First-principles data

Q: What does WC give for monoclinic In₃GaP₂As₂ [Cm] ((010) biaxial strain, ε = +1.6%)?
A: The atomic volume is 26 Å^3/atom.

When TiRu (Pm-3m) at ambient pressure is measured, the volume is 14.47 Å³/atom (diffraction).
Task: estimate the MACE-MPA-0 (machine-learned potential) result for CsCl-type TiRu (P = 3 GPa).
Answer: atomic volume 14 Å^3/atom

Q: What does PET-MAD-S 1.6 (machine-learned potential) give for InGaN2 [P3m1] (at 4 GPa)?
A: The frequency of the lowest Γ-point optical mode (negative values denote imaginary frequencies) is 109.5 cm⁻¹.

Task: estimate the LDA result for monoclinic HfNbV₂O₈ [C2/m] (magnetic ordering: ferromagnetic) (remark: doubtful).
Answer: average DOS within approximately ±0.4 eV of the Fermi level 0.512 states/eV per atom and spin polarization near the Fermi level 89.62 %

Task: estimate the MACE-MPA-0 (machine-learned potential) result for monoclinic Mg₂YVO₆ [Cc].
Answer: atomic volume 13 Å^3/atom

Q: What does PET-OMAD-S (machine-learned potential) give for TaNb [Cmmm] (remark: without LO-TO splitting)?
A: The highest optical phonon frequency at Γ is 169 cm⁻¹.

Task: estimate the PBE+D3(BJ) result for orthorhombic BaGe (barium monogermanide) [Cmcm] (-2% [100] uniaxial strain).
Answer: average DOS within approximately ±0.2 eV of the Fermi level 0.339 states/eV per atom and average Fermi velocity 4.044 10⁵ m/s

Measurements on unstrained SrCo2P2 (I4/mmm) find a volume of 16.71 Å³/atom (diffraction).
Task: estimate the PBEsol result for tetragonal SrCo₂P₂ [I4/mmm] (+0.8% [001] uniaxial strain).
Answer: atomic volume 16 Å^3/atom